First-principles data

Q: What does PBE give for MgCdSe2 (P63mc)?
A: The length of lattice vector a is 4.315 Å, the c-axis length is 14.06 Å, the ρ is 4.314 g cm⁻³ and the mean nearest-neighbor separation is 2.620 Å.

Task: estimate the PBE result for cubic zirconia (pressure: 8 GPa).
Answer: atomic volume 11 Å3/atom
In the lab, ZrO2 (Fm-3m) at ambient pressure shows a volume of 10.99 Å³/atom (diffraction).

Q: What does LDA give for WS2 (P63/mmc) (-2% biaxial strain in the (0001) plane)?
A: The atomic volume is 17 Å3/atom.
Measurements on unstrained WS2 (P63/mmc) find a volume of 17.68 Å³/atom (diffraction).

Task: estimate the SCAN result for TiVO4 (Pmn21) (remark: doubtful: it includes the strain energy of another functional's geometry).
Answer: formation energy -3.0 eV/atom

Task: estimate the LDA result for Cd2SSe (Cm) (Cm ordering, 44% unlike pairs).
Answer: formation energy -0.6 eV/atom

Task: estimate the PET-OMAD-S (machine-learned potential) result for Mg2Hg2SeTe3 (Fmm2).
Answer: lowest optical-branch frequency at the BZ center (negative for an imaginary mode) 14.79 cm^-1

Q: What does r²SCAN give for B2 IrAl?
A: The atomic volume is 13 Å3/atom.

Task: estimate the PBE result for LuIn2GaO6 (R3).
Answer: electron band mass 0.23 mₑ

Q: What does PBEsol give for CsCl-type InRh (Pm-3m)?
A: The formation energy is -0.4 eV/atom.

Task: estimate the LDA result for ZnTe (Cmcm) (on the lattice of MnTe) (remark: doubtful).
Answer: DOS within ~0.4 eV of EF 0.239 states/eV per atom

Task: estimate the PBE result for ScGaAl2N4 (P3m1).
Answer: electron band mass 0.90 mₑ

Task: estimate the WC result for h-scandium nitride.
Answer: atomic volume 13 Å3/atom
Experiment gives ScN (Fm-3m) a volume of 10.94 Å³/atom (diffraction).